DFT results

According to hybrid DFT (HSE06), K3 Ni1 O2 (P4₂/mnm, No. 136) has a maximum local spin moment of 0.940 Bohr magnetons. At the DFT-PBEsol level, C1 Ga1 Hf1 Nb1 (Pm, No. 6) shows a heat of formation of -0.71 eV per atom. In experiments on TiAu (Pm-3m) at ambient pressure, the volume is 17.23 Å³/atom (diffraction). At the DFT-PBEsol level, B2 TiAu (Pm3̄m, No. 221) (at 5 GPa) shows a V/N of 16.2 A^3/atom. According to SOGGA11, C₈H₆IN (P1̄, No. 2) has a m_e* of 4.77 m_e. According to PET-MAD-S 1.6 (machine-learned potential), Cd6 Pb1 S3 Te4 (R3m, No. 160) has a heat of formation of -0.59 eV per atom. At the hybrid DFT (HSE06) level, SrSn3Ti4O12 (Amm2) (at 4 GPa) shows a theoretical smallest direct gap of 2.090 eV. At the LDA (VWN) level, S1 Si1 U1 (P4/nmm, No. 129) (+0.8% isotropic strain within the (001) plane) shows a density of states N(E) averaged over approximately E_F ± 0.2 eV of 1.711 states/eV per atom, a spin polarisation of the electronic states near the Fermi level of 57.92 % and a maximum local spin moment of 1.364 Bohr magnetons. At the MGGAC level, Ba2 Ce1 O6 Pu1 (Fm3̄m, No. 225) shows a magnetization M of 0.40 Bohr magnetons per atom. According to SCAN+rVV10, Bi2 In2 Sb2 Se9 (C2/m, No. 12) has a V/N of 27.3 A^3/atom. According to HSE12s+SOC, Li1 Pb2 Rb1 S3 (Cm, No. 8) has a theoretical energy gap of 1.85 eV. According to RS-DDH, Cl5 Ga1 H2 (P1, No. 1) has a theoretical energy gap of 7.99 eV. According to LAK, Ge2 Mo1 Nb2 Si4 (C2, No. 5) (at 6 GPa) has a reflectance at 589 nm of 51.44 %, a n(589 nm) of 4.942, a k at 589 nm of 2.323, a n(193 nm) of 2.342 and a k at 193 nm of 3.461.